When the GaAlS3(100) surface (space group C2/m, No. 12) (film 15.1 angstroms in thickness) is calculated with DFT-PBEsol, the theoretical lowest direct bandgap is 0.996 eV.
We ran PBE+D3(BJ) on a sheet of Sc2SeTe2 (space group R-3m, No. 166) (1 layer thick) (remark: doubtful: the gap is so narrow that the bands may be crossed or inverted) and found that its theoretical band gap is 0.1 eV.
When Ruddlesden-Popper Rb2CdCl4 is calculated with DFT-PBEsol, the a-axis lattice constant is 5.179 Å, the cell parameter along the c axis is 16.00 Å, the volumetric mass density is 3.289 g cm⁻³, the average nearest-neighbor distance ⟨dNN⟩ is 2.757 Å and the shortest interatomic contact is 2.569 Å. As measured, it has a = 5.195, c = 16.13 Å (single crystal, 295 K, single-crystal X-ray diffraction).
We ran rSCAN on the CaC2(001) surface (space group Cmcm, No. 63) (film 11.9 angstroms in thickness) and found that its DOS within ~0.2 eV of EF is 0.205 states/eV per atom.
We ran DFT (LDA) on Zr_Hf in MoSi2-type Hf2Cu (space group I4/mmm, No. 139) (25% Zr doping, -0.8% biaxial strain in the (001) plane) and found that its DOS within ~0.4 eV of EF is 0.617 states/eV per atom.
When Zn4Te3Se (space group P-43m, No. 215) is calculated with DFT-PBEsol, the harmonic average of the effective mass of holes over crystal directions is 0.183 m₀, the Hill shear modulus is 25.03 GPa, the Young's modulus (Voigt–Reuss–Hill average) is 64.93 GPa, the maximum zone-centre vibrational frequency of the computational cell is 190.3 cm⁻¹ and the alloy formation enthalpy from the F-43m parent compounds ZnTe and ZnSe is 16.40 meV per atom.
We ran DFT (LDA) on neutral Vac_N in MoN (space group P63/mmc, No. 194) (32 atoms per supercell) and found that its DOS within ~0.4 eV of EF is 0.447 states/eV per atom.
When Y2ScInN4 (space group C2/m, No. 12) is calculated with DFT-PBEsol, the effective mass of electrons is 0.33 m₀.
We ran PET-OMat-S (machine-learned potential) on the NiRu(110) surface (space group P4/mmm, No. 123) (film 9.0 angstroms in thickness) and found that its surface energy is 2.4 J/m².
We ran DFT-r2SCAN on the (010) surface of PbSiGe2 (space group Cm) (6.3 Å film) and found that its work function Φ is 4.3 eV.
We ran MACE-MPA-0 (machine-learned potential) on the (11-20) surface of wurtzite MgTe (space group P63mc) (20.5 Å film) and found that its surface energy is 0.3 J/m².
We ran PBEsol+D3 on neutral Hg_i in HgZnSeTe (space group P3m1, No. 156) (36 atoms per supercell) (remark: doubtful) and found that its net spin magnetization integrated over the cell is 0.243 μ_B and its largest on-site spin moment is 0.049 μ_B.
When a sheet of PtPdSe2S2 (space group Pc, No. 7) (1 layer thick) is calculated with HSE06@PBE, the theoretical band gap is 1.7 eV.
When the YAuGe(11-20) surface (space group P63mc, No. 186) (film 6.6 angstroms in thickness) is calculated with DFT-PBEsol, the average nearest-neighbor distance ⟨dNN⟩ is 2.753 Å, the slab thickness between the outermost nuclei is 4.877 Å and the shortest interatomic contact is 2.633 Å.
We ran DFT-PBE on the alpha-Sn(111) surface (space group Fd-3m, No. 227) (15.1-Å-thick slab passivated with hydrogen) and found that its ionisation energy is 4.5 eV.
We ran DFT-PBE on W2Co5Mo (space group Cmmm, No. 65) (remark: doubtful: it includes the strain energy of another functional's geometry) and found that its alloy formation enthalpy from the P2/m parent compounds WMo3 and WCo3 is 3.873 meV per atom.
We ran DFT-r2SCAN on Ba_Sr in SrAl4 (space group I4/mmm, No. 139) (1 of 5 replaced) and found that its DOS within ~0.4 eV of EF is 0.253 states/eV per atom.
We ran r2SCAN+rVV10 on the cubic AlP(110) surface (film 5.8 angstroms in thickness) and found that its ionisation energy is 5.8 eV.
We ran DFT-PBEsol on the NiAs2(001) surface (space group C2/c, No. 15) (film 13.1 angstroms in thickness) and found that its average nearest-neighbor distance ⟨dNN⟩ is 2.282 Å, its slab thickness between the outermost nuclei is 11.76 Å and its shortest interatomic contact is 2.226 Å.
When TlInHfZrO6 (space group Cm, No. 8) is calculated with MACE-MPA-0 (machine-learned potential), the Hill shear modulus is 19.71 GPa, the Young's modulus (Voigt–Reuss–Hill average) is 51.40 GPa, the maximum zone-centre vibrational frequency of the computational cell is 764.6 cm⁻¹, the alloy formation enthalpy from the Amm2 parent compounds TlInZr2O6 and TlInHf2O6 is -1.910 meV per atom, the Poisson's ratio (Hill) is 0.304 and the polycrystalline longitudinal sound velocity is 3.583 km s⁻¹.
When the 4H-Ag(10-10) surface (space group P63/mmc, No. 194) (film 4.9 angstroms in thickness) is calculated with DFT-PBEsol, the work function Φ is 4.6 eV. In experiments on Ag (phase not stated), the work function is 4.64 eV (one particular crystal face).
When a (100) film of ZrO2 (about 9 Å thick, with Hf for the outermost Zr) is calculated with DFT-PBE, the conduction band minimum below the vacuum level is 2.0 eV.
When Al3B5N8 (space group Cm, No. 8) is calculated with PET-OMat-S (machine-learned potential), the V/N is 8 Å³ per atom.
When neutral Vac_Ge in LaCu2Ge2 (space group I4/mmm, No. 139) (25 atoms per supercell) is calculated with DFT-r2SCAN, the DOS within ~0.4 eV of EF is 0.337 states/eV per atom.